[r²SCAN+rVV10] BaPb3 in Pm-3m, #221: calculated bandgap energy = 0.00 eV; vs experiment: BaPb3 (R-3m): band gap = 0 eV (a metal, no gap)
[r²SCAN] Tb2Mg3Ni2 in Cmmm (remark: 4f levels left out): calculated bandgap energy = 0.00 eV
[r²SCAN] LaBS3 in Pna21: calculated bandgap energy = 2.78 eV; vs experiment: band gap = 2.9 eV (powder, diffuse reflectance)
[HSE] Ga2TeS2 in I41md, #109: calculated bandgap energy = 3.01 eV
[r²SCAN] M-neodymium tantalate (remark: 4f levels left out): calculated bandgap energy = 4.58 eV
[DD-r²SCANH with spin-orbit coupling] cesium tantalate (CsTaO3) in Pbcm, #57: calculated bandgap energy = 7.61 eV
[GGA-PBE] CaScPd2 in Fm-3m, #225: calculated bandgap energy = 0.00 eV
[r²SCAN+rVV10] CaPb(BO3)2 in R-3, #148: calculated bandgap energy = 2.64 eV
[DD-r²SCANH with spin-orbit coupling] Sr2BiGaO6 in P21/c, #14: calculated bandgap energy = 2.55 eV
[r²SCAN] thulium nitride (TmN) in Fm-3m, #225 (remark: 4f levels left out): calculated bandgap energy = 0.51 eV
[HSE] TlSi2P3 in P-4m2, #115: calculated bandgap energy = 0.00 eV
[HSE] Tl3PaSe4 in I-43m: calculated bandgap energy = 1.17 eV
[r²SCAN+U] orthorhombic silver chromate: calculated bandgap energy = 1.49 eV; vs experiment: band gap = 1.74 eV (orthorhombic, powder, UV-vis diffuse reflectance)
[HSE] Tl2TiTeO6 in R3, #146: calculated bandgap energy = 2.12 eV
[r²SCAN] YZrSi2 in Pmn21, #31: calculated bandgap energy = 0.00 eV
[HSE] Li4TaN3 in Ibca, #73: calculated bandgap energy = 3.82 eV